DFT-LDA run on monoclinic Br2 I2 In2 K1 Na1 (P2/m, no. 10) finished: E_form = -1.33 eV/atom
HSE06 hybrid DFT run on monoclinic Lu1 O7 Sc1 Ti2 (C2, no. 5) (remark: doubtful: it includes the strain energy of another functional's geometry) finished: alloy formation enthalpy from the C2/m parent compounds Lu2Ti2O7 and Sc2Ti2O7 = 2.921 meV/atom
LDA+U run on rhombohedral Ge4 S3 Te1 (R3m, no. 160) finished: mean atomic volume = 23.0 Å3/atom
MACE-MPA-0 (machine-learned potential) run on cubic Ag1 Pd1 Sc2 (Fm-3m, no. 225) finished: lowest q = 0 optical phonon frequency ν_opt (minus sign if imaginary) = 45.69 cm-1
HSE06 hybrid DFT run on alpha-GeTe (R3m), +1% uniaxial strain along [1-100] finished: a-axis lattice constant = 4.207 Å, cell parameter along the c axis = 10.90 Å, mass density = 6.007 g/cm³, average nearest-neighbor distance = 2.813 Å, shortest Te–X distance (X in the first shell) = 2.813 Å, longest Te–X distance (X = first-shell neighbor) = 3.270 Å [measured: unstrained GeTe (R3m): a = 4.173, c = 10.691 Å (300 K, diffraction); unstrained GeTe (rhombohedral, R3m): density 6.19 g/cm³]
DFT (PBEsol) run on tetragonal Au1 Pd2 Pt1 (P4/mmm, no. 123) finished: elastic stiffness c13 = 202.3 GPa, elastic stiffness c33 = 251.8 GPa, elastic stiffness c44 = 83.86 GPa, direction-averaged Drude plasma frequency = 6.767 eV, ħω_p,ab = 6.821 eV, c-axis Drude plasma frequency = 6.657 eV
MACE-MPA-0 (machine-learned potential) run on RbBaP (P63/mmc) finished: Voigt–Reuss–Hill shear modulus = 16.90 GPa, E_Hill = 42.80 GPa, elastic stiffness c11 = 59.46 GPa, elastic stiffness c12 = 34.16 GPa, elastic stiffness c13 = 15.18 GPa, elastic stiffness c33 = 39.98 GPa
r2SCAN meta-GGA run on hexagonal La2 P2 Pd1 Pt1 (P-6m2, no. 187), (0001) in-plane biaxial strain of +1% (remark: without LO-TO splitting) finished: top zone-centre optical mode = 258 cm-1
HISS run on rhombohedral La1 Lu1 S2 (R-3m, no. 166) finished: density of states N(E) averaged over approximately E_F ± 0.2 eV = 0.296 states/eV per atom, Fermi-surface average of v_F = 7.253 10⁵ m/s
HSE06 hybrid DFT run on monoclinic As1 In4 N1 P2 (Pm, no. 6) (remark: doubtful: it includes the strain energy of another functional's geometry) finished: E_form = -0.14 eV/atom
DFT (PBEsol) run on tetragonal Mo1 Si1 (P4/nmm, no. 129), in the MoAl lattice finished: density of states N(E) averaged over approximately E_F ± 0.2 eV = 0.319 states/eV per atom, Fermi-surface average of v_F = 3.952 10⁵ m/s
r²SCAN+rVV10 run on rhombohedral Cr3 S6 V1 (R-3, no. 148) (remark: not the ground state) finished: magnetic moment = 1.10 Bohr magnetons per atom [measured: V0.25Cr0.75S1.5 (alloy, R-3): saturation moment per atom 0.092 μB (5 K, SQUID)]
vdW-DF-cx run on Pd2Cu2InSn (I4mm), +1.6% biaxial strain in the (110) plane, other dimensions held finished: calculated band gap = 0.00 eV
DFT (PBEsol) run on TiTaNbIr (F-43m), -1.5% biaxial strain in the (001) plane, other dimensions held finished: lowest q = 0 optical phonon frequency ν_opt (minus sign if imaginary) = 166.1 cm-1
PBEsol+D3(BJ) run on Mg3PCl3 (Pm) finished: average high-frequency dielectric constant = 3.419, directionally averaged long-wavelength refractive index = 1.849
HSE06 hybrid DFT run on tetragonal Ag2 Ga1 In1 Te4 (I-4, no. 82), external pressure of 8 GPa finished: calculated band gap = 1.54 eV [measured: AgGa0.5In0.5Te2 (alloy, I-42d): band gap 1.14 eV (film, optical absorption)]
optPBE-vdW run on tetragonal Al1 Rh1 (P42/mmc, no. 131) finished: mean atomic volume = 14.4 Å3/atom
DFT (PBEsol) run on orthorhombic Br2 I1 Lu1 (Cmcm, no. 63) finished: mean atomic volume = 30.6 Å3/atom
rVV10 run on ScIn3O4Cl2Br2 (Fmm2) finished: Voigt–Reuss–Hill shear modulus = 21.94 GPa, E_Hill = 55.12 GPa, maximum zone-centre phonon frequency ω_max of the modelled cell = 588.9 cm-1, alloy formation enthalpy from the Pmm2 parent compounds Sc2O2ClBr and In2O2ClBr = 21.07 meV/atom, ν_H = 0.256
PET-MAD-S 1.6 (machine-learned potential) run on monoclinic Ba2 F1 N2 (C2/c, no. 15), +2% biaxial strain parallel to (001), zero out-of-plane strain (remark: without LO-TO splitting) finished: top zone-centre optical mode = 1293 cm-1
PBEsol+DMFT run on rhombohedral Li1 O6 P2 Ru1 (R3, no. 146) finished: largest lasting magnetic moment of any d shell in the paramagnetic regime = 0.956 μB, largest instantaneous d-electron local moment = 1.375 μB
DFT (PBEsol) run on orthorhombic Hg3 Te4 Zn1 (Amm2, no. 38) finished: mean atomic volume = 32.8 Å3/atom
DFT-LDA run on monoclinic Al1 In3 S4 Se2 (Cm, no. 8) finished: electron effective mass = 0.25 m₀
PET-OMAD-S (machine-learned potential) run on Al2Te5 (I4/m) finished: mean atomic volume = 30.4 Å3/atom
PBEsol+D3(BJ) run on tetragonal Be1 K2 O2 (I4/mmm, no. 139) finished: electron effective mass = 0.49 m₀
PET-OMAD-S (machine-learned potential) run on cubic Nb1 Ta1 W2 (F-43m, no. 216) (remark: without LO-TO splitting) finished: top zone-centre optical mode = 228 cm-1
PET-OMAD-S (machine-learned potential) run on hexagonal C2 Ge1 Nb4 Sb1 (P-6m2, no. 187) (remark: without LO-TO splitting) finished: top zone-centre optical mode = 607 cm-1
PET-MAD-S 1.6 (machine-learned potential) run on BeHg3S2Se2 (Fmm2) finished: mean atomic volume = 24.2 Å3/atom
r2SCAN meta-GGA run on NbB2 (P63/mmc) finished: E_form = -0.69 eV/atom [measured: NbB2 (P6/mmm): formation enthalpy -180 kJ/mol (give or take 0.016, one of five measurements, from −0.60 to −0.85 eV, at 298 K)]
r2SCAN meta-GGA run on A15 Nb3Sn, -1.6% uniaxial strain parallel to [001] finished: mean atomic volume = 18.6 Å3/atom [measured: unstrained Nb3Sn (Pm-3n): volume 18.49 Å³/atom (diffraction)]
sX-LDA run on trigonal Br6 La1 Rb1 Sn1 (P312, no. 149) finished: calculated minimum direct energy gap = 3.935 eV
DFT (PBEsol) run on monoclinic Ag1 Al2 Pd1 Ta2 (C2/m, no. 12) finished: E_form = -0.24 eV/atom